Simulation summary

r²SCAN+U run on Cr₃Fe₂Ag₃Li₄O₁₆ (Cm) finished: ΔHf = -1.55 eV per atom
DFT (r2SCAN) run on BaLiO(110) surface (P4/nmm) finished: WF = 1.77 eV
r²SCAN+rVV10 run on NOF3 (R3m), (12-32) surface (remark: perhaps lowered by a distortion) finished: E_surf = 0.07 J/m²
DFT (r2SCAN) run on CaSiN2 (I-42d), (110) surface finished: E_surf = 1.62 J/m²
Boltzmann equation in PET-MAD, on a structure that the potential relaxed and DFT didn't run on Mg2Zr7O16 (P-1), temperature: 300 finished: MLIP-BTE ⟨κ_lat⟩ at 300 K = 2.31 W/m·K, κph at 300 K along the most thermally conductive direction, from the BTE using a machine learning potential (MLP) = 2.67 W/m·K, min. principal κL (300 K, BTE, MLIP) = 2.09 W/m·K, κph anisotropy ratio (max/min, 300 K, MLFF + BTE) = 1.28, κL,avg (300 K, isotopically pure, BTE, MLIP) = 2.32 W/m·K, mean frequency-normalised phonon linewidth at 300 K from MLIP-based Boltzmann transport = 3.71 %
HSE06+D3 run on Ag2CdGeO4 (Pmn21) finished: ΔHf = -0.92 eV per atom
DFT (r2SCAN) run on Ta₆HfO₁₂ (Imm2), wavelength: 555, thickness: 200 finished: minimum plasma frequency over polarization directions = 1.35 eV, ratio of the second-largest to the largest principal plasma energy = 0.85, optical reflectivity at a wavelength of 555 nm = 23 %, plasmonic FOM (−Re ε/Im ε) at 555 nm = 0.00, CIE 1976 lightness (L*) = 56, a* (CIE 1976 L*a*b*) = 1
r²SCAN+rVV10 run on As₂SeS₂ (P2₁/c) finished: volume = 24.3 Å³/atom
isotropic Eliashberg theory in r²SCAN run on Nb₃Mg₄Y (P4/mmm), spin-orbit: if heavy finished: superconducting critical temperature Tc from the isotropic Eliashberg equations = 1.7 K
HSEsol run on GaZnCd₂Si₂As₅S (P1) finished: computed Eg (direct) = 1.63 eV, computed Eg (with SOC) = 1.57 eV, theoretical density = 5.05 g/cm³, formation energy with respect to competing phases = 22 meV per atom
r²SCAN+rVV10 run on BiMgNa₃Se(223̄) surface (Cc) finished: E_surf = 0.40 J/m²
isotropic Eliashberg theory in r²SCAN run on PdCaSi₃ (I4mm), spin-orbit: if heavy finished: superconducting critical temperature Tc from the isotropic Eliashberg equations = 3.2 K
DFT (r2SCAN) run on VTa₃Sr₄O₁₂ (R3̄) finished: theoretical density = 7.33 g/cm³, formation energy with respect to competing phases = 18 meV per atom, cohesive energy (E_coh) = 6.69 eV per atom, density of states at the Fermi level = 0.11 per eV per atom
r²SCAN+D4 run on Zr2AsTe2 (R-3m) finished: ΔHf = -1.19 eV per atom
DFT (r2SCAN) run on Sr3Mg2CdZn3Sb6 (P31m) finished: theoretical density = 5.18 g/cm³, formation energy with respect to competing phases = 13 meV per atom, cohesive energy (E_coh) = 2.68 eV per atom
r²SCAN+U run on Fe₂CdF₆ (P4₂/mnm), temperature: 300, grain: 50 finished: 4-phonon to total scattering rate ratio τ_4ph⁻¹/τ_tot⁻¹ for heat-carrying modes (phonon BTE, r2SCAN+U, 300 K) = 19.1 %, MFP above which phonons contribute half of κL at 300 K from the Boltzmann transport equation with r²SCAN+U = 11.0 nm, fraction of bulk lattice thermal conductivity retained at a grain size of 50 nm (300 K, r2SCAN+U) = 75 %
anisotropic Eliashberg theory in r²SCAN run on AuPt₂Ba₂ (Immm) finished: anisotropic Eliashberg Tc (r2SCAN) = 0.3 K
hybrid DFT (HSE06) run on NaGaTe3 (Pnma) finished: computed Eg (direct) = 1.77 eV
hybrid DFT (HSE06) run on MoTaGaO₆ (P4₂nm) finished: computed Eg (direct) = 1.74 eV
Boltzmann equation in r²SCAN run on CdNdPO (P4/nmm), temperature: 300 finished: directionally averaged lattice thermal conductivity κL at 300 K from the r2SCAN phonon BTE = 5.83 W/m·K, lowest directional κL at 300 K (r2SCAN) = 2.97 W/m·K, κph anisotropy (most conductive over least conductive direction) at T = 300 K in r2SCAN = 2.4, r2SCAN average phonon linewidth-to-frequency ratio at 300 K = 2.5 %, r2SCAN BTE coherent share of κ_lat at 300 K = 2.11 %
DFT (PBEsol) run on ordered Zr₁.₇₅Ti₀.₂₅Ni (Imma) finished: G = 22 GPa, elastic modulus (E) = 62 GPa
r²SCAN+rVV10 run on Hf₄AsN₄Br₂(0001) surface (R3̄m) finished: WF = 5.65 eV
r²SCAN+rVV10 run on ordered Ga₀.₅Al₀.₅Sb (P4̄m2) finished: computed Eg (direct) = 1.08 eV
hybrid DFT (HSE06) run on BaSbO₃ (R3̄) finished: computed Eg (direct) = 2.72 eV [experiment: BaSbO3 (breathing-distorted cubic perovskite, Fm-3m): smallest direct gap 2.54 eV (powder, 300 K, diffuse reflectance spectroscopy)]
DFT (r2SCAN) run on Mo₂Rb₂O₇ (Cmce) finished: magnetization M = 0.00 μB/atom
hybrid DFT (HSE06) run on Rb2HTeI (R3m) finished: computed energy gap = 3.64 eV
HSE06+D3 run on CsICl2 (P63/mmc) finished: computed energy gap = 3.51 eV
DFT (r2SCAN) run on Mg2ZnP2 (P3m1) finished: ε(0) = 23.3
r²SCAN+U run on CoPbSiO₄ (Cc) finished: volume = 14.5 Å³/atom
DFT (r2SCAN) run on Sc₃C₄(111) surface (P4/mmm) finished: E_surf = 1.42 J/m²
a learned potential, on a structure that the potential relaxed and DFT didn't run on Hf₇Te₂S (R3̄m) finished: equilibrium volume V0 from ML force field relaxation only (no DFT relaxation) = 21.95 Å³/atom, MLIP formation energy (MLIP-relaxed structure, no DFT relaxation) = -0.643 eV per atom, MLIP energy above competing phases (MLIP-relaxed structure, no DFT relaxation) = 92 meV per atom
DFT (r2SCAN) run on Ni2CrWO8 (Pmmn) finished: maximum local magnetic moment = 1.61 μB, magnetisation μ0M = 0.00 T, E(lowest non-FM order) − E(FM) = -10 meV per magnetic atom